CsCuZrS3 (space group Cmcm) by B3LYP -> calculated bandgap 2.00 eV [observed: band gap 1.42 eV (diffuse reflectance)]
RbAg2SbS4 (space group P3221) by HSE06 hybrid DFT -> calculated bandgap 1.88 eV
n = 2 Ruddlesden–Popper Sr3Ti2O7, with r2SCAN cell and atomic positions by CAM-B3LYP -> calculated bandgap 6.53 eV [observed: band gap 3.2 eV (layered perovskite)]
pyrochlore AgSbO3 by rev-vdW-DF2 -> calculated bandgap 0.15 eV [observed: band gap 2.3 eV (powder, spectroscopic ellipsometry)]
Pb3Bi(PO4)3 (space group Cc) by r²SCANh -> calculated bandgap 5.06 eV
Ba2BiInSe5 (space group Cmc21), using the r2SCAN-rVV10 relaxed structure by HSE06 hybrid DFT -> calculated bandgap 1.78 eV [observed: band gap 1.4 eV]
KInSe2 (space group C2/c) by revPBE -> calculated bandgap 1.49 eV [observed: KInSe2 (C2/c): band gap 2.71 eV (film, UV/visible spectroscopy)]
rock-salt MnO, DFT+U geometry obtained with the r2SCAN functional by r²SCAN0 -> calculated bandgap 4.19 eV [observed: band gap 3.9 eV]
orthorhombic BiTaO4, with r2SCAN cell and atomic positions by HISS -> calculated bandgap 5.09 eV [observed: BiTaO4 (P-1): band gap 3.06 eV (powder, UV-vis diffuse reflectance)]
InSb2Se4Br (space group C2/m), using the r2SCAN-rVV10 relaxed structure by HSE06 hybrid DFT -> calculated bandgap 1.60 eV [observed: band gap 1.35 eV (UV-vis diffuse reflectance)]
cubic CaZrO3 by PBE0 -> calculated bandgap 5.66 eV
SrHfO3 (space group Pnma), on the r2SCAN structure by DD-RSH-CAM with spin-orbit coupling -> calculated bandgap 7.18 eV [observed: SrHfO3 (Pnma): band gap 6.1 eV (film, spectroscopic ellipsometry)]
double perovskite Cs2NaFeCl6, using the Hubbard-U-corrected r2SCAN-rVV10 structure by mTASK -> calculated bandgap 2.83 eV [observed: band gap 2.07 eV]
cubic perovskite BaSnO3, with r2SCAN cell and atomic positions by HSE06 with spin-orbit coupling -> calculated bandgap 2.51 eV [observed: band gap 3.1 eV (perovskite)]
K2PdSe10 (space group Pbam) by HSE06+D3 -> calculated bandgap 1.55 eV
KF (space group Fm-3m), with r2SCAN cell and atomic positions by CAM-B3LYP -> calculated bandgap 11.39 eV [observed: band gap 10.8 eV]
RTA (RbTiO(AsO4)) by DFT (PBEsol) -> calculated bandgap 3.21 eV
spinel MnFe2O4, DFT+U geometry obtained with the r2SCAN functional by LC-ωPBE -> calculated bandgap 6.54 eV [observed: MnFe2O4 (Fd-3m): band gap 1.5 eV (nanostructure, 6 nm, diffuse reflectance)]
PbBiO2Cl (space group Cmcm), with r2SCAN cell and atomic positions by r²SCANh -> calculated bandgap 3.17 eV [observed: optical gap 2.45 eV (at an unstated temperature, by diffuse reflectance, on a powder)]
Bi2Ge3O9 (space group P63/m) by HSEsol -> calculated bandgap 4.56 eV
CsDyZnTe3 (space group Cmcm) by PBE0 (remark: 4f levels left out) -> calculated bandgap 2.80 eV [observed: band gap 2.12 eV (approximate value)]
rock-salt LiBr, with r2SCAN cell and atomic positions by G₀W₀@PBE -> calculated bandgap 7.36 eV [observed: band gap 7.6 eV (rock salt, mostly low-temperature values)]
chalcopyrite CuGaTe2 by HSE06 hybrid DFT -> calculated bandgap 1.33 eV [observed: band gap 1.24 eV (at about 300 K)]
CsSbSe2 (space group P21/c) by revPBE -> calculated bandgap 1.22 eV